DFT results

Compound  Space group  System  Functional  Cell volume per atom [A^3/atom]  experimental value
TiMo4  R-3m  -  r2SCAN  15.6  -
Mo2Au  Fmmm  -  r2SCAN  16.2  -
wurtzite GaAs  P63mc  -  rev-vdW-DF2  23.3  GaAs (F-43m): volume 22.59 Å³/atom (diffraction)
cubic spinel zinc gallium oxide  -  +3% strain applied along the [110] axis  GFN1-xTB (tight binding)  11.8  -
VCo  Pm-3m  -  PBEsol  11.7  -
CuNbF6  Fm-3m  -  SCAN+rVV10  16.4  -
RuNiCuAl3  P4mm  -  HSEsol  12.5  -
PdB4  R-3m  -  HISS+SOC  8.0  -